First-principles data

As measured, unstrained Ti (P63/mmc) has a volume of 17.64 Å³/atom (diffraction).
Q: What does PBEsol give for α-titanium ((0001)-plane biaxial strain: -0.8%)?
A: The cell volume per atom is 16.6 Å3/atom.

Q: What does PBEsol give for 2H-zinc monosulfide?
A: The lowest ω_opt(Γ) (< 0 if imaginary) is 68.37 cm^-1.

Measurements on ZnSe (F-43m) find a longitudinal speed of sound of 4.58 km/s, a transverse speed of sound of 2.46 km/s and a Debye temperature of 273 K. Measurements on ZnSe (sphalerite, F-43m) find a Poisson's ratio of 0.28 (CVD material).
Q: What does Stillinger-Weber (force field) give for hexagonal zinc monoselenide?
A: The elastic constant C44 is 25.08 GPa, the polycrystalline Poisson's ratio ν (Hill average) is 0.311, the longitudinal sound speed in the polycrystalline material is 4.333 km s⁻¹, the polycrystalline shear wave velocity is 2.268 km s⁻¹ and the Debye temperature from elastic wave velocities is 266.5 K.

Q: What does r2SCAN give for tetragonal titanium(II) hydride (P = 7.5 GPa)?
A: The electronic density of states near the Fermi level (within about 0.2 eV) is 0.287 states/eV per atom, the ⟨vF⟩ is 3.099 10⁵ m/s, the free-carrier plasma energy averaged over all directions is 3.403 eV, the in-plane Drude plasma frequency is 3.330 eV, the c-axis unscreened plasma energy is 3.543 eV and the orientationally averaged ρλ figure of merit is 15.80 10⁻¹⁶ Ω m².